First-principles data

* GaV₄S₈ in F4̄3m: r²SCAN mean atomic volume 17.6 Å³/atom; vs experimental value: volume = 17.34 Å³/atom (diffraction)
* TeCl₄ (tellurium(IV) chloride) in C2/c: BEEF-vdW mean atomic volume 33.3 Å³/atom; vs experimental value: volume = 30.23 Å³/atom (diffraction)
* ZrAu₂ in I4/mmm: r²SCAN mean atomic volume 18.8 Å³/atom
* gamma-Si3N4 in Fd-3m: BLYP mean atomic volume 8.6 Å³/atom; vs experimental value: Si3N4 (P63/m): volume = 10.42 Å³/atom (diffraction)
* Li₂SiO₃ (dilithium metasilicate) in Cmc2₁: B3LYP mean atomic volume 10.0 Å³/atom; vs experimental value: volume = 9.84 Å³/atom (diffraction)
* spinel ZnSc₂S₄: r2SCAN+rVV10 mean atomic volume 20.4 Å³/atom
* D019 yttrium trialuminide in P6₃/mmc: PET-OMat (a learned potential that was trained on PBE), at its own relaxed structure and not DFT's mean atomic volume 19.7 Å³/atom
* delafossite PdCrO₂: vdW-DF-cx mean atomic volume 10.9 Å³/atom
* Ca₃Ga₃TaSi₂O₁₄ (calcium tantalum gallium silicate) in P321: BEEF-vdW mean atomic volume 12.9 Å³/atom; vs experimental value: volume = 12.34 Å³/atom (293 K, diffraction)
* half-Heusler MnNiSb in F-43m: r2SCAN+rVV10 mean atomic volume 16.8 Å³/atom; vs experimental value: volume = 17.29 Å³/atom (diffraction)
* BaCuSF (barium copper sulfide fluoride) in P4/nmm: BEEF-vdW mean atomic volume 19.8 Å³/atom
* SrHI3O9 in P21/c: HSE mean atomic volume 15.4 Å³/atom
* zinc-blende CuCl in F-43m: optB88-vdW mean atomic volume 19.8 Å³/atom; vs experimental value: volume = 19.90 Å³/atom (diffraction)
* Cs₂CdGe₃S₈ in P2₁2₁2₁: HSE mean atomic volume 31.5 Å³/atom; vs experimental value: volume = 28.32 Å³/atom (293 K, diffraction)
* anosovite-type tritantalum pentanitride: SCAN mean atomic volume 12.7 Å³/atom; vs experimental value: volume = 12.73 Å³/atom (diffraction)
* NaSb in P2₁/c: BEEF-vdW mean atomic volume 30.9 Å³/atom; vs experimental value: volume = 29.80 Å³/atom (diffraction)